According to r2SCAN meta-GGA, gallia (Ga2O3) (Pnma, No. 62) (remark: doubtful: a label or description may not fit the structure that was computed) has a cell volume per atom of 11.7 Å3/atom. Experimentally, Ga2O3 (C2/m) has a volume of 10.44 Å³/atom (273 K, diffraction).